Calculated properties

1. TiSc2MnO6 (space group P21/c): r2SCAN+U (remark: has imaginary modes; without LO-TO splitting) highest Γ-point phonon frequency 698 cm⁻¹
2. ZrS2 (space group P21/m): r²SCAN (remark: without LO-TO splitting) highest Γ-point phonon frequency 351 cm⁻¹; vs expt.: ZrS2 (1T trigonal, P-3m1): highest zone-centre phonon 334 cm⁻¹ (300 K, micro-Raman spectroscopy)
3. AgCs2SbCl6 double perovskite (space group Fm-3m), mobile electrons: r2SCAN with spin–orbit coupling highest power factor normalised by the relaxation time at 300 K 10 ×10¹⁰ W/(m K² s), highest power factor normalised by the relaxation time at 600 K 27 ×10¹⁰ W/(m K² s), highest power factor normalised by the relaxation time at 900 K 45 ×10¹⁰ W/(m K² s)
4. Cs2HfF6 (space group P-3m1): r²SCAN average phonon frequency of the Cs atoms 62 cm⁻¹, average phonon frequency of the Hf atoms 153 cm⁻¹, average phonon frequency of the F atoms 259 cm⁻¹